Calculated properties

- Ti-Ta-Ru-Ni compound Ti2Ta2Ru5Ni [P4mm, no. 99], on the lattice of Ti2Ta2Co5Ni: PBEsol mean nearest-neighbour distance 2.522 angstrom, average distance from the Ru site to the atoms in its nearest-neighbour shell 2.694 angstrom
- Nb4CN3 [Pmm2, no. 25]: TPSS average DOS within approximately ±0.4 eV of the Fermi level 0.316 states/eV per atom
- yttrium scandium aluminum nitride YScAl2N4 [Pmm2, no. 25]: PBEsol lattice parameter along the a axis 3.058 angstrom, b-axis lattice constant 4.542 angstrom, c-axis length 6.141 angstrom, crystal density 4.747 g/cc, mean nearest-neighbour distance 2.099 angstrom
- cobalt aluminum oxide CoAl2O4 [Fd-3m, no. 227], -3.6% uniaxial strain along [110], other dimensions held: rigid-ion Morse (force field) E_strained − E_unstrained 14.03 meV/atom, σ (uniaxial, tension positive) -13.76 GPa
- cristobalite-type BPO4 [I-4]: PBE (remark: doubtful) harmonic mean of the directional hole effective masses 3.839 mₑ
- Co-Ru compound CoRu2 [P-3m1, no. 164]: MACE-MPA-0 (machine-learned potential) formation energy per atom 0.17 eV/atom
- ε-Fe, +0.5% biaxial strain in the (0001) plane: PBEsol average DOS within approximately ±0.2 eV of the Fermi level 1.210 states/eV per atom, avg. Fermi velocity v_F 3.725 10⁵ m/s, E_strained − E_unstrained 1.029 meV/atom, average in-plane normal stress (+ tensile, − compressive) 3.394 GPa
- PdTiGe2 [Pmm2]: PBEsol crystal density 8.011 g/cc, mean nearest-neighbour distance 2.632 angstrom, lattice parameter along the a axis 3.138 angstrom, b-axis lattice constant 3.664 angstrom, c-axis length 5.401 angstrom, mean distance between the titanium site and the 10 closest atoms 2.759 angstrom
- cubic CsCdCl3 [Pm-3m], -3% biaxial strain in the (001) plane: r2SCAN+D3(BJ) average volume per atom 27.5 Å^3/atom; vs observed: unstrained CsCdCl3 (Pm-3m): volume = 28.12 Å³/atom (diffraction)
- titanium nitride TiN, -1.5% biaxial strain in the (001) plane: PBEsol lowest q = 0 optical phonon frequency ν_opt (minus sign if imaginary) 516.5 cm⁻¹
- yttrium aluminum nitride Y3AlN4 [R-3m, no. 166]: r2SCAN average volume per atom 13.1 Å^3/atom
- quadruple perovskite Cu3Mn4BiO12: PBE+U largest local spin magnetic moment μ_spin 3.800 μB
- titanium niobium vanadium nitride Ti2Nb3VN6 [Cm, no. 8]: PBE average DOS within approximately ±0.4 eV of the Fermi level 0.468 states/eV per atom, spin polarization near the Fermi level 0.91 %, largest local spin magnetic moment μ_spin 0.339 μB
- Ti2O3 [R-3m], at 1.5 GPa: PBE average volume per atom 21.8 Å^3/atom; vs observed: Ti2O3 (R-3c) at ambient pressure: volume = 10.53 Å³/atom (diffraction)
- In2SbBi [P2_1/m, no. 11], +2.4% biaxial strain in the (001) plane, other dimensions held: PBE (remark: doubtful) E_strained − E_unstrained 7.715 meV/atom
- scandium gallium aluminum nitride ScGa3Al2N6 [P3m1, no. 156], at 2 GPa: GLLB-SC calculated energy gap 4.15 eV
- NdTaO4 [P2/c], +2% biaxial strain in the (010) plane: PET-OMat-S (machine-learned potential) E_strained − E_unstrained 9.538 meV/atom, average in-plane normal stress (+ tensile, − compressive) 5.495 GPa
- MoSSe [P-6m2], +2% biaxial strain in the (0001) plane: PBE+D3(BJ) lattice parameter along the a axis 3.275 angstrom, c-axis length 12.31 angstrom, crystal density 6.013 g/cc, mean nearest-neighbour distance 2.478 angstrom, distance from molybdenum to the closest atom in its first coordination shell 2.429 angstrom, d_max from Mo to its first coordination shell 2.527 angstrom
- Ir2PtNi [Pmmm]: PBEsol average volume per atom 13.5 Å^3/atom
- Ni5Ge3 [C2/c], -1% biaxial strain in the (100) plane: PBE average volume per atom 12.5 Å^3/atom
- antifluorite Mg2Pb: r2SCAN calculated E_g (direct) 0.658 eV
- MgGe2TiTe5 [P3m1, no. 156]: rev-vdW-DF2 average volume per atom 27.6 Å^3/atom
- ordered Si3.5Ge0.5C3 [Cm, no. 8], at 2 GPa: r2SCAN d_max from Si to its first coordination shell 2.292 angstrom, volumetric strain -2.446 %
- wolframite-type ScTaO4 [P2/c]: r2SCAN calculated energy gap 4.55 eV